Simulation summary

orthorhombic CsFeF₄ (Pbcm); HSE06 hybrid DFT (remark: not the ground state); theoretical widest band gap in the vicinity of the Fermi level 3.794 eV; theoretical electronic gap between occupied and empty levels 3.794 eV; largest atomic spin magnetic moment 4.245 Bohr magnetons
NiWO4 (P2/c), Gd substituting for W, 1 in 4; HSE06 hybrid DFT (remark: not the ground state); theoretical widest band gap in the vicinity of the Fermi level 0.911 eV; theoretical electronic gap between occupied and empty levels 0.911 eV; largest atomic spin magnetic moment 6.823 Bohr magnetons [observed: undoped NiWO4 (monoclinic wolframite, P2/c): band gap 3.0 eV (powder, 300 K, optical absorption)]
pyrite-type GeN2 (Pa-3), Se substituting for N, 1 in 16; r2SCAN+D3(BJ); theoretical widest band gap in the vicinity of the Fermi level 1.680 eV; theoretical electronic gap between occupied and empty levels 0.000 eV
hexagonal Li₃Sb, mercury atom occupying a lithium lattice site (9-fold site), 4.17% Hg-doped; r2SCAN meta-GGA (remark: doubtful: the moment doesn't fit the electron count, so bands are partly filled on this k-mesh); theoretical widest band gap in the vicinity of the Fermi level 0.246 eV; theoretical electronic gap between occupied and empty levels 0.000 eV [observed: undoped Li3Sb (α, Na3As type, P63/mmc): band gap 1.0 eV (thermal gap, approximate)]
orthorhombic Ca₂VN₃ (Cmc2₁), neutral nitrogen vacancy defect (5-fold site), simulation box of 36 atoms; HSE12s (remark: doubtful); theoretical widest band gap in the vicinity of the Fermi level 1.688 eV
HfTiS2Se2 (P3m1), Te substituting for S (site 2 of 4), 1 in 12; PBE0-1/3; theoretical widest band gap in the vicinity of the Fermi level 1.666 eV; theoretical electronic gap between occupied and empty levels 1.666 eV
sphalerite (ZnS); HSE06 hybrid DFT; theoretical widest band gap in the vicinity of the Fermi level 3.397 eV; theoretical electronic gap between occupied and empty levels 3.397 eV [observed: band gap 3.6 eV (β, 0 K)]
tetragonal Sr₂Mn₂OSe₂F₂ (I4/mmm); MS1; theoretical widest band gap in the vicinity of the Fermi level 1.312 eV; theoretical electronic gap between occupied and empty levels 1.312 eV
fergusonite LaNbO4 (C2/c); GW (G0W0 from r2SCAN); theoretical widest band gap in the vicinity of the Fermi level 5.518 eV; theoretical electronic gap between occupied and empty levels 5.518 eV [observed: band gap 4.35 eV (monoclinic fergusonite, powder, UV-vis diffuse reflectance)]
tetragonal ordered Sr₀.₇₅Ca₀.₂₅S (P4/mmm), phosphorus atom occupying a sulfur lattice site (next to 6 Sr), sublattice concentration 1/16; DD-r2SCANH (remark: doubtful: the run may have ended in a false, metastable or unconverged electronic or spin state); theoretical widest band gap in the vicinity of the Fermi level 2.423 eV; theoretical electronic gap between occupied and empty levels 0.000 eV
hexagonal Sr₂Zn₂Sb₂O (P6₃/mmc), neutral strontium vacancy defect (3-fold site), simulation box of 42 atoms; HSE06 hybrid DFT (remark: doubtful: a hybrid seldom loses a moment, so this one has probably kept a false state from its start); theoretical widest band gap in the vicinity of the Fermi level 1.022 eV; theoretical electronic gap between occupied and empty levels 0.000 eV; total magnetic moment per cell 0.000 Bohr magnetons; largest atomic spin magnetic moment 0.000 Bohr magnetons
trigonal ordered In₀.₅Al₀.₅As₀.₅Sb₀.₅ (P3m1), neutral indium-on-aluminum antisite, simulation box of 36 atoms; r2SCAN meta-GGA; theoretical widest band gap in the vicinity of the Fermi level 0.295 eV; theoretical electronic gap between occupied and empty levels 0.295 eV
HfTe₅, neutral tellurium vacancy defect (site 3 of 5) in a sheet, simulation box of 30 atoms; HISS; theoretical widest band gap in the vicinity of the Fermi level 1.141 eV; theoretical electronic gap between occupied and empty levels 1.141 eV
ZnInGaSe3Te (P1), neutral Se interstitial, 35-atom cell; RS-DDH; theoretical widest band gap in the vicinity of the Fermi level 1.906 eV; theoretical electronic gap between occupied and empty levels 1.906 eV
Ba3V2O8 (R-3m), Lu substituting for V, 1 in 4; vdW-DF (remark: doubtful); theoretical widest band gap in the vicinity of the Fermi level 2.838 eV [observed: undoped Ba3V2O8 (R-3m): optical gap 3.57 eV (powder, diffuse reflectance edge)]
triclinic Sr₄Zr₄O₁₁ (P1), tantalum atom occupying a zirconium lattice site (site 4 of 4), sublattice concentration 1/8; BLYP; theoretical widest band gap in the vicinity of the Fermi level 2.640 eV; theoretical electronic gap between occupied and empty levels 0.000 eV
trigonal ordered Mg₀.₅Cd₀.₅S₀.₇₅Te₀.₂₅ (P3m1); BEEF-vdW; theoretical widest band gap in the vicinity of the Fermi level 0.242 eV; theoretical electronic gap between occupied and empty levels 0.242 eV
tetragonal Pd₃AgS₄ (P4₂/m), neutral sulfur self-interstitial, simulation box of 32 atoms; HSE06 hybrid DFT; theoretical widest band gap in the vicinity of the Fermi level 0.431 eV; theoretical electronic gap between occupied and empty levels 0.000 eV
rhombohedral ordered GaP₀.₈₇₅As₀.₁₂₅ (R3), neutral arsenic-on-gallium antisite (site 3 of 4), simulation box of 32 atoms; HISS; theoretical widest band gap in the vicinity of the Fermi level 0.955 eV; theoretical electronic gap between occupied and empty levels 0.955 eV
Ba2LuTaO6 (Fm-3m), La substituting for Ba, 1 in 8; r2SCAN+SOC; theoretical widest band gap in the vicinity of the Fermi level 3.648 eV; theoretical electronic gap between occupied and empty levels 0.000 eV
wurtzite ZnTe, beryllium atom occupying a zinc lattice site, sublattice concentration 1/18; M08-SO; theoretical widest band gap in the vicinity of the Fermi level 4.151 eV; theoretical electronic gap between occupied and empty levels 4.151 eV [observed: ZnTe (P63mc): band gap 2.3 eV (nanostructure, micro-photoluminescence of single nanowires at room temperature)]
chalcopyrite CuGaS₂, antimony atom occupying a sulfur lattice site, sublattice concentration 1/16; HSE06 hybrid DFT; theoretical widest band gap in the vicinity of the Fermi level 0.743 eV; theoretical electronic gap between occupied and empty levels 0.305 eV; total magnetic moment per cell 1 Bohr magnetons; largest atomic spin magnetic moment 0.372 Bohr magnetons [observed: undoped CuGaS2 (I-42d): band gap 2.5 eV (10 K, free-exciton photoluminescence)]
monoclinic ordered PbSe₀.₂₅Te₀.₇₅ (C2/m); HSE06 hybrid DFT; theoretical widest band gap in the vicinity of the Fermi level 0.945 eV; theoretical electronic gap between occupied and empty levels 0.945 eV
bridgmanite (MgSiO₃), tungsten atom occupying a magnesium lattice site, sublattice concentration 1/8; DFT (PBEsol) (remark: doubtful: the cell isn't fully relaxed); theoretical widest band gap in the vicinity of the Fermi level 1.920 eV; theoretical electronic gap between occupied and empty levels 1.268 eV [observed: undoped MgSiO3 (enstatite, Pbca): band gap 8.8 eV (300 K, normal-incidence specular reflectance)]